Formula & Space group & System & Theory & Remark & Result & experimental value \\
\hline
Pt2CuAs & Fm-3m & - & DFT-r2SCAN & - & atomic volume 14.7 Å3/atom & - \\
HfMoSi2C4 & P3m1 & -2% equibiaxial strain in (0001) & DFT-HSE06 & - & E_strained − E_unstrained 13.77 meV atom⁻¹; mean biaxial stress (tension positive) -9.162 GPa & - \\
ordered BaS0.5Te0.5 & P4/mmm & - & WC & doubtful: it includes the strain energy of another functional's geometry & structural energy difference relative to the R-3m form 61.31 meV atom⁻¹ & - \\
Ga3Al2Bi3Sb2 & C2 & +0.8% biaxial strain in the (001) plane & DFT-r2SCAN & without LO-TO splitting & ω_max(Γ) 293 cm-1 & - \\
ordered BeS0.5Te0.5 & I-42d & under biaxial strain of +3.6% in the (001) plane, other dimensions fixed & GAM & - & E_strained − E_unstrained 21.26 meV atom⁻¹; mean biaxial stress (tension positive) 4.827 GPa & - \\
IrPdCuGa & F-43m & +2% equibiaxial strain in (001) & PET-MAD-S 1.6 (machine-learned potential) & - & E_strained − E_unstrained 6.019 meV atom⁻¹; mean biaxial stress (tension positive) 3.836 GPa & - \\
sulvanite-type Cu3VTe4 & P-43m & - & DFT-r2SCAN & - & formation energy -0.31 eV per atom & - \\
Cd3Hg2Te5 & R3m & - & DFT-PBEsol & - & calculated band gap 0.00 eV & - \\
BaSnF6 & Fm-3m & +0.8% equibiaxial strain in (001) & DFT-PBEsol & - & atomic volume 23.7 Å3/atom & - \\
ordered Cs0.5Rb0.5H & R3m & - & DFT-HSE06 & - & elastic tensor component C13 3.41 GPa; elastic tensor component C33 28.26 GPa; elastic tensor component C44 5.59 GPa; ν_VRH 0.233; vL (polycrystal) 2.542 km/s; polycrystalline transverse sound velocity 1.499 km/s & - \\
AgGaSe2 & Pmn21 & - & DFT-PBEsol & - & atomic volume 24.6 Å3/atom & AgGaSe2 (I-42d): volume 24.42 Å³/atom (diffraction) \\
GeSiC & P-3m1 & - & DFT-PBEsol & - & N(E) within ~0.2 eV of EF 0.138 states/eV per atom & - \\